Computed values

With r2SCAN, we obtain for GeSi3C3Sn (space group R3m) a volume of 14.0 Å³/atom.
With PBE0-1/3, we obtain for SrSnTeO<sub>6</sub> (space group P312) a volume of 14.4 Å³/atom.
With SevenNet-l3i5 (machine-learned potential), we obtain for TiNbTaC<sub>3</sub> (space group Imm2) a volume of 11.0 Å³/atom.
Calculations on Fe3Ga2Al (space group P4/mmm) with PBEsol yield a volume of 11.6 Å³/atom.
Calculations on TiWAu (space group P-3m1) with r2SCAN+rVV10 yield a volume of 16.1 Å³/atom.
Calculations on Cs2K2BeAs2 (space group R-3m) with SCAN yield a volume of 39.0 Å³/atom.
Calculations on cubic TiAl<sub>3</sub> with HISS+SOC yield a volume of 15.3 Å³/atom.
Calculations on wurtzite InSb (space group P6<sub>3</sub>mc) (under biaxial strain of -1.5% in the (0001) plane) with r2SCAN yield a volume of 34.4 Å³/atom. When unstrained InSb (F-43m) is measured, the volume is 34.12 Å³/atom (diffraction).
With PBEsol, we obtain for ZrVAg (space group P4/nmm) a volume of 17.2 Å³/atom.
Calculations on ordered CdS<sub>0.25</sub>Te<sub>0.75</sub> (space group Pmn2<sub>1</sub>) with HSE06 yield a volume of 32.6 Å³/atom.
With LDA, we obtain for MgTiGa<sub>2</sub> (space group P4/mmm) a volume of 15.5 Å³/atom.
With MACE-MPA-0 (machine-learned potential), we obtain for BiGeTe<sub>2</sub> (space group R-3m) a volume of 30.5 Å³/atom.
Calculations on zinc-blende BN with BEEF-vdW yield a volume of 6.0 Å³/atom. In experiments on it, the volume is 5.91 Å³/atom (diffraction).
With r2SCAN, we obtain for WPt<sub>5</sub> (space group P-62m) (uniaxial strain ε = +3% along [1-100]) a volume of 15.4 Å³/atom.
Calculations on zinc-blende Si<sub>0.5</sub>Ge<sub>0.5</sub> with LAK yield a volume of 22.2 Å³/atom.
Calculations on ScVB<sub>4</sub> (space group Immm) with r2SCAN yield a volume of 8.8 Å³/atom.
Calculations on HHgCl<sub>3</sub> (space group P-1) (external pressure of 1.5 GPa) with r2SCAN+D4 yield a volume of 22.5 Å³/atom.
Calculations on zinc-blende CdSe (space group F-43m) with PBEsol yield a volume of 28.1 Å³/atom. Experiment gives CdSe (P63mc) a volume of 28.05 Å³/atom (diffraction).
Calculations on K4GaI5 (space group I4) with r2SCAN yield a volume of 43.2 Å³/atom.
Calculations on Hf<sub>2</sub>TiSe<sub>4</sub>S<sub>2</sub> (space group P-1) with rVV10 yield a volume of 23.8 Å³/atom.
With PBEsol, we obtain for LuSbO<sub>2</sub> (space group C2/m) a volume of 16.5 Å³/atom.
With LAK, we obtain for D03 Fe<sub>3</sub>Si a volume of 11.9 Å³/atom. In experiments on it, the volume is 11.34 Å³/atom (diffraction).
With OFR2, we obtain for ordered PdGe<sub>0.5</sub>Si<sub>0.5</sub> (space group Pmc2<sub>1</sub>) a volume of 15.3 Å³/atom.
With PET-OMat-S+D3(BJ) (machine-learned potential), we obtain for ordered ZnSe<sub>0.5</sub>Te<sub>0.5</sub> (space group I-42d) a volume of 25.3 Å³/atom.
Calculations on Ca<sub>2</sub>CdC<sub>3</sub>N<sub>6</sub> (space group C2/m) with PBEsol (remark: doubtful: it relaxed to a cell whose proportions differ from the given one's by over 8%) yield a volume of 13.9 Å³/atom.
Calculations on KTlSeS (space group Ima2) with optB88-vdW yield a volume of 27.8 Å³/atom.
Calculations on InAl<sub>4</sub>P<sub>4</sub>Sb (space group R3m) (uniaxial strain ε = -1.5% along [11-20]) with LDA yield a volume of 22.3 Å³/atom.
With PBEsol, we obtain for Ta<sub>4</sub>ZnC<sub>2</sub>S (space group P-6m2) a volume of 13.6 Å³/atom.
With r2SCAN+rVV10, we obtain for Rb<sub>2</sub>ZnGeSe<sub>4</sub> (space group I-42m) (under biaxial strain of -2% in the (100) plane) a volume of 26.8 Å³/atom.
Calculations on TeS<sub>2</sub> (space group C2) with r2SCAN+D3(BJ) yield a volume of 27.2 Å³/atom.
Calculations on SiH<sub>3</sub>I (space group Cmc2<sub>1</sub>) (external pressure of 4 GPa) with LDA (remark: doubtful: it relaxed to a cell whose proportions differ from the given one's by over 8%) yield a volume of 13.6 Å³/atom. In experiments on SiH3I (P21/c) at ambient pressure, the volume is 19.59 Å³/atom (diffraction).
Calculations on In<sub>6</sub>N<sub>3</sub>PAs<sub>2</sub> (space group P31m) (external pressure of 2 GPa) with PET-MAD-S 1.6 (machine-learned potential) yield a volume of 20.6 Å³/atom.